First-principles data

In the lab, Si2N2O (Cmc21) shows a = 8.871, b = 5.491, c = 4.85 Å (diffraction, on the paper's own axes). In the lab, unstrained Si2N2O (sinoite, Cmc21) shows a density of 2.84 g/cm³ (calculated density). GGA-PBEsol predicts that Si2N2O (space group Cmc21) (-1% biaxial strain in the (001) plane) has an a of 8.842 Å, a lattice parameter b of 5.466 Å, a c-axis lattice parameter of 4.876 Å, a density of 2.824 g/cc, an average nearest-neighbor distance ⟨dNN⟩ of 1.667 Å and a shortest O nearest-neighbour distance of 1.629 Å. r²SCAN predicts that Ca5O6Zn (space group #187) ((0001)-plane biaxial strain: +1.5%) has an a of 4.008 Å, a c-axis lattice parameter of 13.88 Å, a density of 3.111 g/cc, an average nearest-neighbor distance ⟨dNN⟩ of 2.229 Å, a shortest Zn nearest-neighbour distance of 2.116 Å and a longest Zn–neighbour distance in the first coordination sphere of 2.314 Å. GGA-PBEsol gives FePdNi2 (space group Pmm2) an a of 3.604 Å, a lattice parameter b of 3.629 Å, a c-axis lattice parameter of 7.207 Å, a density of 9.853 g/cc, an average nearest-neighbor distance ⟨dNN⟩ of 2.497 Å and a shortest Ni nearest-neighbour distance of 2.444 Å. GGA-PBE predicts that CaZn2Te3 (space group P3m1) (at 2 GPa) has an a of 4.401 Å, a c-axis lattice parameter of 11.46 Å, a density of 4.784 g/cc, an average nearest-neighbor distance ⟨dNN⟩ of 2.691 Å and a mean distance between the calcium site and the 4 closest atoms of 2.967 Å. GGA-PBEsol predicts that Al2NiRu (space group #65) has an a of 5.736 Å, a lattice parameter b of 11.56 Å, a c-axis lattice parameter of 3.025 Å, a density of 7.078 g/cc and an average nearest-neighbor distance ⟨dNN⟩ of 2.509 Å. GGA-PBE gives BFe4MoSi (space group #36) an a of 10.29 Å, a lattice parameter b of 7.951 Å and a c-axis lattice parameter of 7.600 Å. r2SCAN+rVV10 predicts that Pb4S5Sb2Te2 (space group #166) (uniaxially strained by -2.4% along [1-100]) has an a of 4.117 Å, a c-axis lattice parameter of 71.91 Å, a density of 6.917 g/cc, an average nearest-neighbor distance ⟨dNN⟩ of 2.938 Å, a shortest Sb nearest-neighbour distance of 2.908 Å and a longest Sb–neighbour distance in the first coordination sphere of 2.966 Å. GGA-PBE gives Li2NbO6Ta (space group #38) ((100)-plane biaxial strain: +4.5%) an a of 5.562 Å, a lattice parameter b of 6.934 Å, a c-axis lattice parameter of 7.977 Å, a density of 4.143 g/cc, an average nearest-neighbor distance ⟨dNN⟩ of 1.928 Å and a shortest Li nearest-neighbour distance of 2.034 Å. PBE+D3(BJ) predicts that ReS2Se2W (space group #156) (external pressure of 1.5 GPa) has an a of 3.170 Å, a c-axis lattice parameter of 12.30 Å, a density of 9.184 g/cc, an average nearest-neighbor distance ⟨dNN⟩ of 2.438 Å and a mean distance between the tungsten site and the 6 closest atoms of 2.464 Å. PBE+U gives Na3NiO4Pd (space group #63) an a of 5.699 Å, a lattice parameter b of 8.096 Å and a c-axis lattice parameter of 10.91 Å. GGA-PBE predicts that AlGa2InSb4 (space group #8) (uniaxially strained by +0.5% along [100]) has an a of 14.90 Å, a lattice parameter b of 4.467 Å, a c-axis lattice parameter of 7.745 Å, a density of 5.028 g/cc, an average nearest-neighbor distance ⟨dNN⟩ of 2.713 Å and a shortest Al nearest-neighbour distance of 2.698 Å. GGA-PBE gives a sheet of Hf2VS4Se2 an a of 3.575 Å, a lattice parameter b of 18.49 Å, an average nearest-neighbor distance ⟨dNN⟩ of 2.492 Å and a separation of the outermost nuclei along the surface normal of 3.111 Å. When MnPSe3 (R-3) is measured, a = 6.38 Å. rev-vdW-DF2 predicts that manganese phosphorus triselenide (space group #148) has an a of 6.342 Å, a c-axis lattice parameter of 19.72 Å, a density of 4.682 g/cc, an average nearest-neighbor distance ⟨dNN⟩ of 2.319 Å, a shortest P nearest-neighbour distance of 2.227 Å and a longest P–neighbour distance in the first coordination sphere of 2.236 Å. When unstrained CuZr (amorphous) is measured, the density is 7.404 g/cm³. When unstrained CuZr (Pm-3m) is measured, a = 3.262 Å (experimental value quoted from Pearson's handbook). GGA-PBE predicts that CuZr (space group #221) ((111)-plane biaxial strain: -3%) has an a of 3.245 Å, a density of 7.544 g/cc, an average nearest-neighbor distance ⟨dNN⟩ of 2.768 Å, a shortest Zr nearest-neighbour distance of 2.768 Å, a longest Zr–neighbour distance in the first coordination sphere of 2.931 Å and a strain perpendicular to the (111) plane of 3.496 %. GGA-PBE predicts that GeN4Si2 (space group #9) (uniaxially strained by -0.8% along [010]) has an a of 6.607 Å, a lattice parameter b of 9.318 Å, a c-axis lattice parameter of 5.729 Å, a density of 4.255 g/cc, an average nearest-neighbor distance ⟨dNN⟩ of 1.761 Å and a shortest Si nearest-neighbour distance of 1.727 Å. GGA-PBEsol predicts that Co4Fe (space group #12) (uniaxially strained by +2% along [100]) has an a of 8.305 Å, a lattice parameter b of 2.463 Å, a c-axis lattice parameter of 6.042 Å, a density of 9.080 g/cc, an average nearest-neighbor distance ⟨dNN⟩ of 2.430 Å and a shortest Fe nearest-neighbour distance of 2.463 Å. r²SCAN gives HfS4Sn (space group #65) an a of 8.496 Å, a lattice parameter b of 8.622 Å, a c-axis lattice parameter of 3.739 Å, a density of 5.159 g/cc, an average nearest-neighbor distance ⟨dNN⟩ of 2.506 Å and a shortest S nearest-neighbour distance of 2.501 Å. r²SCAN gives Al5As3GaP3 (space group #156) (external pressure of 4 GPa) an a of 3.883 Å, a c-axis lattice parameter of 19.03 Å, a density of 3.490 g/cc, an average nearest-neighbor distance ⟨dNN⟩ of 2.362 Å, a shortest Al nearest-neighbour distance of 2.336 Å and a longest Al–neighbour distance in the first coordination sphere of 2.418 Å. LDA predicts that a nanosheet of PtSe8SnZr2 (-0.8% uniaxial strain along the shortest lattice vector) has an a of 7.402 Å, a lattice parameter b of 12.61 Å, an average nearest-neighbor distance ⟨dNN⟩ of 2.561 Å, a separation of the outermost nuclei along the surface normal of 3.233 Å, a shortest Pt nearest-neighbour distance of 2.503 Å and a longest Pt–neighbour distance in the first coordination sphere of 2.543 Å. GGA-PBEsol gives GaInO3 (space group #155) an a of 5.283 Å, a c-axis lattice parameter of 13.91 Å, a density of 6.891 g/cc and an average nearest-neighbor distance ⟨dNN⟩ of 2.031 Å. When unstrained BiCuOTe (P4/nmm) is measured, a = 4.04, c = 9.52 Å (powder). GGA-PBE predicts that BiCuOTe (space group #129) (uniaxially strained by -1.5% along [001]) has an a of 4.077 Å, a c-axis lattice parameter of 9.596 Å, a density of 8.664 g/cc, an average nearest-neighbor distance ⟨dNN⟩ of 2.520 Å, a shortest Bi nearest-neighbour distance of 2.375 Å and a longest Bi–neighbour distance in the first coordination sphere of 2.375 Å. GGA-PBEsol predicts that Co2NiSi6 (space group Immm) (+1% uniaxial strain along [001]) has an a of 3.761 Å, a lattice parameter b of 5.302 Å, a c-axis lattice parameter of 11.41 Å, a density of 5.037 g/cc, an average nearest-neighbor distance ⟨dNN⟩ of 2.301 Å and a shortest Ni nearest-neighbour distance of 2.314 Å. r2SCAN+D3(BJ) predicts that Mo2S7SeW2 (space group #156) (external pressure of 1.5 GPa) has an a of 3.172 Å, a c-axis lattice parameter of 24.38 Å, a density of 6.744 g/cc, an average nearest-neighbor distance ⟨dNN⟩ of 2.409 Å, a shortest S nearest-neighbour distance of 2.397 Å and a longest S–neighbour distance in the first coordination sphere of 2.404 Å. GGA-PBEsol gives Ru2CuAl (space group Pmn21) an a of 4.324 Å, a lattice parameter b of 4.553 Å, a c-axis lattice parameter of 5.294 Å, a density of 9.326 g/cc, an average nearest-neighbor distance ⟨dNN⟩ of 2.583 Å and a shortest Cu nearest-neighbour distance of 2.578 Å.